formula	space group	case	theory	remark	result	lab value
NbW3S8	Pmm2	+1.2% biaxial strain in the (010) plane	r2SCAN+D3(BJ)	-	lattice parameter a 3.249 angstrom; lattice parameter b 12.20 angstrom; c-axis length 5.634 angstrom; crystal density 6.697 g cm⁻³; mean nearest-neighbour distance 2.419 angstrom; minimum first-shell distance around S 2.405 angstrom	-
monoclinic ordered W0.5Mo0.5O3	P2_1	-1% biaxial strain parallel to (001)	PBEsol	-	lattice parameter a 3.862 angstrom; lattice parameter b 7.525 angstrom; c-axis length 7.638 angstrom; crystal density 5.623 g cm⁻³; mean nearest-neighbour distance 1.786 angstrom; minimum first-shell distance around O 1.744 angstrom	-
CsGa7	R-3m	+1% uniaxial strain along [0001]	r2SCAN	-	lattice parameter a 6.629 angstrom; c-axis length 29.24 angstrom; crystal density 5.561 g cm⁻³; mean nearest-neighbour distance 2.733 angstrom; minimum first-shell distance around Cs 3.818 angstrom; distance from Cs to its farthest first-shell neighbor 4.368 angstrom	unstrained CsGa7 (R-3m): a = 6.62, c = 29.045 Å (diffraction)
hexagonal YCo5	P6/mmm	+0.75% biaxial strain parallel to (0001)	PBEsol	-	lattice parameter a 4.875 angstrom; c-axis length 3.874 angstrom; crystal density 7.990 g cm⁻³; mean nearest-neighbour distance 2.464 angstrom; minimum first-shell distance around Y 2.814 angstrom; distance from Y to its farthest first-shell neighbor 3.113 angstrom	unstrained YCo5 (CaCu5 type, P6/mmm): density = 7.618 g/cm³ (X-ray density); unstrained YCo5 (P6/mmm): a = 4.951, c = 3.975 Å
monoclinic FePtNi2	P2/m	+1.5% biaxial strain parallel to (010)	PBEsol	-	lattice parameter a 5.220 angstrom; lattice parameter b 3.554 angstrom; c-axis length 8.198 angstrom; crystal density 12.64 g cm⁻³; mean nearest-neighbour distance 2.499 angstrom; minimum first-shell distance around Ni 2.451 angstrom	-
trigonal ordered ZnS0.5Te0.5	P3m1	-	PBEsol	-	lattice parameter a 4.036 angstrom; c-axis length 6.645 angstrom; crystal density 5.146 g cm⁻³; mean nearest-neighbour distance 2.399 angstrom	-
orthorhombic ordered PtGe0.5Si0.5	Pmc2_1	-1.5% biaxial strain parallel to (001)	r2SCAN	-	lattice parameter a 3.606 angstrom; lattice parameter b 5.961 angstrom; c-axis length 5.798 angstrom; crystal density 13.08 g cm⁻³; mean nearest-neighbour distance 2.430 angstrom; minimum first-shell distance around Pt 2.399 angstrom	-
orthorhombic ZnSiO3 (zinc metasilicate)	Ibam	under uniaxial strain of -1% in the [010] direction	PBEsol	-	lattice parameter a 9.435 angstrom; lattice parameter b 10.81 angstrom; c-axis length 5.507 angstrom; crystal density 3.346 g cm⁻³; mean nearest-neighbour distance 1.691 angstrom; minimum first-shell distance around O 1.628 angstrom	unstrained ZnSiO3 (amorphous): density = 3.86 g/cm³ (glass)
monoclinic Ge2Sb2Te5 (GST225)	Cm	-	PBE	-	lattice parameter a 13.67 angstrom; lattice parameter b 6.118 angstrom; c-axis length 9.649 angstrom; crystal density 5.888 g cm⁻³; mean nearest-neighbour distance 2.852 angstrom; β (conventional cell) 134.1 deg	Ge2Sb2Te5 (trigonal, P-3m1): density = 6.35 g/cm³ (single crystal, X-ray density)
monoclinic PbSi7	Pm	-	r2SCAN	-	lattice parameter a 6.544 angstrom; lattice parameter b 3.937 angstrom; c-axis length 6.866 angstrom; crystal density 3.790 g cm⁻³; mean nearest-neighbour distance 2.385 angstrom; β (conventional cell) 90.05 deg	-
hexagonal SbVSe4	P-6m2	under uniaxial strain of +0.5% in the [11-20] direction	PBE+D3(BJ)	-	lattice parameter a 3.466 angstrom; c-axis length 12.83 angstrom; crystal density 6.057 g cm⁻³; mean nearest-neighbour distance 2.653 angstrom; minimum first-shell distance around Sb 2.776 angstrom; distance from Sb to its farthest first-shell neighbor 2.778 angstrom	-
CsCl-type IrAl	-	pressurized to 8 GPa	r2SCAN	-	lattice parameter a 2.965 angstrom; crystal density 13.97 g cm⁻³; mean nearest-neighbour distance 2.567 angstrom; minimum first-shell distance around Ir 2.567 angstrom; distance from Ir to its farthest first-shell neighbor 2.567 angstrom; relative volume variation -2.921 %	IrAl (CsCl type, Pm-3m) at ambient pressure: a = 2.983 Å; IrAl (Pm-3m) at ambient pressure: density = 13.709 g/cm³ (X-ray)
rhombohedral ordered Sn1.5Ge1.5As4	R-3m	pressurized to 0.5 GPa	r2SCAN	-	lattice parameter a 7.933 angstrom; c-axis length 18.76 angstrom; crystal density 5.715 g cm⁻³; mean nearest-neighbour distance 2.561 angstrom; minimum first-shell distance around Ge 2.471 angstrom; distance from Ge to its farthest first-shell neighbor 2.625 angstrom	-
Sn3Ge3Si4	Imm2	+1.5% biaxial strain in the (001) plane	PBE	-	lattice parameter a 4.204 angstrom; lattice parameter b 4.234 angstrom; c-axis length 29.39 angstrom; crystal density 4.357 g cm⁻³; mean nearest-neighbour distance 2.528 angstrom; minimum first-shell distance around Ge 2.488 angstrom	-
TaMoCo3Ni3	Pm	-2.25% biaxial strain in the (001) plane	PBE	-	lattice parameter a 4.979 angstrom; lattice parameter b 4.063 angstrom; c-axis length 5.186 angstrom; crystal density 11.29 g cm⁻³; mean nearest-neighbour distance 2.458 angstrom; minimum first-shell distance around Mo 2.483 angstrom	-
trigonal ordered InTe0.25Se0.25S0.5	P3m1	P3m1 site ordering, fraction of unlike pairs = 0%	PBE+D3(BJ)	-	lattice parameter a 4.035 angstrom; c-axis length 33.15 angstrom; crystal density 5.188 g cm⁻³; mean nearest-neighbour distance 2.650 angstrom	-
monoclinic ordered InP0.5Sb0.5	Cm	-0.5% biaxial strain parallel to (001)	LDA	-	lattice parameter a 6.163 angstrom; lattice parameter b 5.500 angstrom; c-axis length 6.206 angstrom; crystal density 6.913 g cm⁻³; mean nearest-neighbour distance 2.667 angstrom; minimum first-shell distance around P 2.652 angstrom	-
hexagonal NbSbBr	P-6m2	-	rev-vdW-DF2	-	lattice parameter a 3.301 angstrom; c-axis length 14.96 angstrom; crystal density 6.928 g cm⁻³; mean nearest-neighbour distance 2.792 angstrom; minimum first-shell distance around Br 2.681 angstrom; distance from Br to its farthest first-shell neighbor 2.681 angstrom	-
AlB5P6	Amm2	-	PBE+D3(BJ)	-	lattice parameter a 6.831 angstrom; lattice parameter b 3.280 angstrom; c-axis length 17.50 angstrom; crystal density 2.261 g cm⁻³; mean nearest-neighbour distance 1.882 angstrom	-
WC-type niobium(III) nitride	-	pressurized to 5 GPa	PBE	-	lattice parameter a 2.944 angstrom; c-axis length 2.868 angstrom; crystal density 8.249 g cm⁻³; mean nearest-neighbour distance 2.224 angstrom; minimum first-shell distance around N 2.224 angstrom; distance from N to its farthest first-shell neighbor 2.224 angstrom	NbN (WC type, P-6m2) at ambient pressure: a = 2.95 Å (Nb-rich limit of homogeneity range); NbN (phase not stated) at ambient pressure: density = 8.4 g/cm³ (298 K)
trigonal MoSeTe	P3m1	-1.5% biaxial strain parallel to (0001)	PBE+D3(BJ)	-	lattice parameter a 3.334 angstrom; c-axis length 26.60 angstrom; crystal density 7.846 g cm⁻³; mean nearest-neighbour distance 2.602 angstrom; minimum first-shell distance around Mo 2.530 angstrom; distance from Mo to its farthest first-shell neighbor 2.702 angstrom	-
tetragonal Cs2PbSnBr6	P4/mmm	-	PBE	-	lattice parameter a 5.962 angstrom; c-axis length 11.92 angstrom; crystal density 4.200 g cm⁻³; mean nearest-neighbour distance 3.209 angstrom; minimum first-shell distance around Cs 4.183 angstrom; distance from Cs to its farthest first-shell neighbor 4.245 angstrom	-
tetragonal Ba2SnTiO6	P4/mmm	+0.8% biaxial strain parallel to (001)	PBE	-	lattice parameter a 5.849 angstrom; c-axis length 4.103 angstrom; crystal density 6.354 g cm⁻³; mean nearest-neighbour distance 2.204 angstrom; minimum first-shell distance around Sn 2.052 angstrom; distance from Sn to its farthest first-shell neighbor 2.126 angstrom	-
hcp Mg	P63/mmc	-	PBEsol	-	lattice parameter a 3.188 angstrom; c-axis length 5.106 angstrom; crystal density 1.796 g cm⁻³; mean nearest-neighbour distance 3.148 angstrom; minimum first-shell distance around Mg 3.148 angstrom; distance from Mg to its farthest first-shell neighbor 3.188 angstrom	a = 3.209, c = 5.211 Å (hcp, 298 K), density = 1.738 g/cm³ (near STP)
monoclinic RuNi3Ge3Si	Pm	+2.4% biaxial strain parallel to (001)	PBEsol	-	lattice parameter a 5.674 angstrom; lattice parameter b 3.217 angstrom; c-axis length 5.925 angstrom; crystal density 8.031 g cm⁻³; mean nearest-neighbour distance 2.360 angstrom; minimum first-shell distance around Ni 2.287 angstrom	-
4H-barium manganese trioxide	-	-3% biaxial strain parallel to (11-20)	PBEsol	not the ground state	lattice parameter a 5.520 angstrom; c-axis length 8.908 angstrom; crystal density 6.623 g cm⁻³; mean nearest-neighbour distance 2.059 angstrom; minimum first-shell distance around Mn 1.871 angstrom; distance from Mn to its farthest first-shell neighbor 1.910 angstrom	unstrained BaMnO3 (β, hexagonal, P63/mmc): a = 5.669, c = 9.375 Å (X-ray diffraction), density = 6.07 g/cm³ (pycnometry)
hexagonal LuFe2Ga2Al	P6/mmm	-	PBE	-	lattice parameter a 8.976 angstrom; c-axis length 4.082 angstrom	-
monoclinic La2V2O9	C2/m	pressurized to 5 GPa	PBEsol	-	lattice parameter a 14.72 angstrom; lattice parameter b 3.686 angstrom; c-axis length 6.285 angstrom; crystal density 5.304 g cm⁻³; mean nearest-neighbour distance 1.901 angstrom; minimum first-shell distance around La 2.254 angstrom	-
monoclinic Nb2VRe	P2/m	under uniaxial strain of +2% in the [010] direction	PBEsol	-	lattice parameter a 2.726 angstrom; lattice parameter b 4.513 angstrom; c-axis length 5.163 angstrom; crystal density 11.26 g cm⁻³; mean nearest-neighbour distance 2.679 angstrom; minimum first-shell distance around Re 2.683 angstrom	-
trigonal SnPb2SeTe2	P-3m1	under uniaxial strain of +2.4% in the [11-20] direction	r2SCAN	-	lattice parameter a 4.510 angstrom; c-axis length 10.91 angstrom; crystal density 7.387 g cm⁻³; mean nearest-neighbour distance 3.140 angstrom; minimum first-shell distance around Pb 3.100 angstrom; distance from Pb to its farthest first-shell neighbor 3.267 angstrom	-
Ti3ZrNb2N6	P3m1	at 8 GPa	r2SCAN	-	lattice parameter a 3.043 angstrom; c-axis length 15.10 angstrom; crystal density 6.921 g cm⁻³; mean nearest-neighbour distance 2.138 angstrom; minimum first-shell distance around Ti 2.097 angstrom; distance from Ti to its farthest first-shell neighbor 2.139 angstrom	-
trigonal ordered In0.25Ga0.75Se	P3m1	under uniaxial strain of -1.5% in the [11-20] direction	PBE+D3(BJ)	-	lattice parameter a 3.833 angstrom; c-axis length 16.12 angstrom; crystal density 5.229 g cm⁻³; mean nearest-neighbour distance 2.511 angstrom; minimum first-shell distance around Se 2.488 angstrom; distance from Se to its farthest first-shell neighbor 2.614 angstrom	-